Calculated properties

We ran PBEsol, at 300 K with vibrations on Ba1 Ge2 Ni2 (space group Pnma) and found that its vibrationally corrected PBEsol equilibrium volume at 300 K is 19.97 Å^3/atom.

When C1 Ge3 Mo5 (space group P63/mcm) is calculated with PBEsol, at 300 K with vibrations, the vibrationally corrected PBEsol equilibrium volume at 300 K is 13.90 Å^3/atom.

Measurements on NdSe (Fm-3m) find a volume of 24.25 Å³/atom (diffraction). When rocksalt neodymium monoselenide is calculated with PBEsol, at 300 K with vibrations, the vibrationally corrected PBEsol equilibrium volume at 300 K is 25.88 Å^3/atom.

When C5 Hf3 Ho1 Ta1 (space group R3m) is calculated with PBEsol, at 300 K with vibrations, the vibrationally corrected PBEsol equilibrium volume at 300 K is 12.54 Å^3/atom.

We ran PBEsol, at 300 K with vibrations on Mo1 Zn9 (space group P-3m1) and found that its vibrationally corrected PBEsol equilibrium volume at 300 K is 14.30 Å^3/atom.

When B1 Si3 Zr5 (space group P63/mcm) is calculated with PBEsol, at 300 K with vibrations, the vibrationally corrected PBEsol equilibrium volume at 300 K is 17.18 Å^3/atom.

When PaTaMo2 (space group Fm-3m) is calculated with PBEsol, at 300 K with vibrations, the vibrationally corrected PBEsol equilibrium volume at 300 K is 17.91 Å^3/atom.

We ran PBEsol, at 300 K with vibrations on Al2 Hf3 (space group P42/mnm) and found that its vibrationally corrected PBEsol equilibrium volume at 300 K is 19.37 Å^3/atom.

When CaLaRu4Si4 (space group P4/mmm) is calculated with PBEsol, at 300 K with vibrations, the vibrationally corrected PBEsol equilibrium volume at 300 K is 17.14 Å^3/atom.

Experiment gives Sr4Bi3 (I-43d) a volume of 36.81 Å³/atom (diffraction). We ran PBEsol, at 300 K with vibrations on Sr4Bi3 (space group I-43d) and found that its vibrationally corrected PBEsol equilibrium volume at 300 K is 36.74 Å^3/atom.

We ran PBEsol, at 300 K with vibrations on MgPd6BBi (space group F-43m) and found that its vibrationally corrected PBEsol equilibrium volume at 300 K is 15.35 Å^3/atom.

We ran PBEsol, at 300 K with vibrations on rock-salt ThC (space group Fm-3m) and found that its vibrationally corrected PBEsol equilibrium volume at 300 K is 18.69 Å^3/atom.

We ran PBEsol, at 300 K with vibrations on B2 Ga1 Mg2 Rh5 (space group P4/mbm) and found that its vibrationally corrected PBEsol equilibrium volume at 300 K is 12.67 Å^3/atom.

We ran PBEsol, at 300 K with vibrations on Ga3Si5P2 (space group R3m) and found that its vibrationally corrected PBEsol equilibrium volume at 300 K is 20.47 Å^3/atom.

When Bi2 Hg1 Pb5 (space group Pmmm) is calculated with PBEsol, at 300 K with vibrations, the vibrationally corrected PBEsol equilibrium volume at 300 K is 30.25 Å^3/atom.

We ran PBEsol, at 300 K with vibrations on LaRh (space group Pm-3m) and found that its vibrationally corrected PBEsol equilibrium volume at 300 K is 22.26 Å^3/atom.